DFT results

U2CuAuSn2 (P-6m2), 1 + 1 superlattice / rVV10 / net magnetization: 0.89 μB/atom
NiPtAl4 (Pmmn), 2 + 2 superlattice / MACE-MPA-0 (machine-learned potential) / average volume per atom: 16.4 Å³/atom
Sc4Hf2TlIn (P4/mmm), 1 + 1 superlattice / DFT (PBEsol) / average volume per atom: 22.1 Å³/atom
ordered MnAl₀.₅Ga₀.₅ (P4/mmm, No. 123) / HSE06 hybrid DFT / net magnetization: 1.68 μB/atom
Mn1 N1 Ni1 (P2₁2₁2, No. 18), superlattice, 2/2 stacking / MGGAC / average DOS within approximately ±0.4 eV of the Fermi level: 0.528 states/eV per atom / spin polarisation near the Fermi level: 9.18 % / largest atomic spin magnetic moment: 2.694 μ_B
Al1 B1 Ga2 P3 Sb1 (P3m1, No. 156), superlattice, 2/2 stacking / r2SCAN meta-GGA / average DOS within approximately ±0.4 eV of the Fermi level: 0.145 states/eV per atom
As1 P1 S2 U2 (P4/nmm, No. 129), superlattice, 2/2 stacking / HSE06 hybrid DFT / average DOS within approximately ±0.4 eV of the Fermi level: 0.366 states/eV per atom / spin polarisation near the Fermi level: 40.07 % / largest atomic spin magnetic moment: 2.242 μ_B
In3 Ni2 (P3̄m1, No. 164) / r2SCAN meta-GGA / lattice parameter a: 4.375 Å / c-axis length: 5.306 Å / density ρ: 8.718 g/cm3 / mean nearest-neighbour (NN) spacing: 2.627 Å / average distance from In to its 6 nearest neighbors: 2.719 Å; vs measured: a = 4.39, c = 5.3 Å (δ', D5_13)
antiperovskite Ba3SnO (Pm-3m) / SOGGA / average volume per atom: 31.0 Å³/atom; vs measured: volume 32.34 Å³/atom (diffraction)
Al1 Ta2 W1 (P4/mmm, No. 123) / PET-OMat-S (machine-learned potential) / Voigt–Reuss–Hill shear modulus: 74.30 GPa / Hill-averaged Young's modulus: 197.9 GPa / stiffness matrix element C11: 259.5 GPa / stiffness matrix element C12: 171.1 GPa / stiffness matrix element C13: 153.7 GPa / stiffness matrix element C33: 285.0 GPa
H2 S2 Sr1, two-dimensional structure, 2L, θ = 180°, H atop H / PBEsol+D3(BJ) / ionisation energy: 5.24 eV
CaBeSbH (P3m1) / GLLB-SC / computed energy band gap: 2.28 eV
TiNbCo4 (F-43m), 1 + 1 superlattice / vdW-DF-cx / computed energy band gap: 0.00 eV
S5 Se2 Te1 Zr4 (P3m1, No. 156) / r2SCAN+D3(BJ) / density ρ: 4.553 g/cm3 / mean nearest-neighbour (NN) spacing: 2.611 Å / lattice parameter a: 3.736 Å / c-axis length: 24.46 Å / average distance from Zr to its 6 nearest neighbors: 2.638 Å
Ag1 N2 P1 (I4̄2d, No. 122) / DFT-LDA / computed energy band gap: 2.09 eV
ordered In₀.₅Ga₀.₅Se, two-dimensional structure, bilayer, 0° twist, Se atop Se / MACE-MPA-0+D3(BJ) (machine-learned potential) / bilayer E_bind per unit area: 0.160 J/m²